First-principles data

NaCl-type rubidium bromide
functional: RPBE
speed of sound for longitudinal waves: 2.37 km/s
transverse sound velocity: 1.36 km/s
θ_Debye: 123 K
experiment: longitudinal speed of sound = 2.58 km/s (298 K), transverse speed of sound = 1.4 km/s (at 298 K), Debye temperature = 131 K (calorimetric, low-temperature limit)

rock-salt hafnium(III) nitride (space group No. 225)
functional: r²SCAN+D4
cell volume per atom: 11.5 Å^3/atom
experiment: volume = 11.53 Å³/atom (diffraction)

cubic zinc cobaltite (ZnCo₂O₄) (space group No. 227)
functional: PBE0
remark: the highest of several
ω_LO(q → 0): 750 cm^-1

cubic sodium bromate (NaBrO₃) (space group No. 198)
functional: r²SCANh
cell volume per atom: 14.7 Å^3/atom
experiment: volume = 15.09 Å³/atom (diffraction)

gallium(III) antimonide (GaSb)
functional: vdW-DF3-opt2
c33: 73.9 GPa
c44: 37.1 GPa
c66: 37.1 GPa
experiment: C44 = 43.16 GPa (298 K, ultrasonic wave velocities)

chalcopyrite copper indium ditelluride
functional: revTPSS
theoretical E_g (direct): 0.19 eV
experiment: band gap = 0.95 eV (chalcopyrite, 298 K)

stibnite (diantimony trisulfide), based on the r²SCAN-rVV10 crystal structure
functional: HSE06
theoretical band-gap energy: 1.83 eV
experiment: band gap = 1.7 eV (0 K)

orthorhombic Ga1 Pd2 (space group No. 62)
functional: PET-MAD (a learned potential that was trained on r²SCAN), at its own relaxed structure and not DFT's
cell volume per atom: 14.6 Å^3/atom
experiment: volume = 14.43 Å³/atom (295 K, diffraction)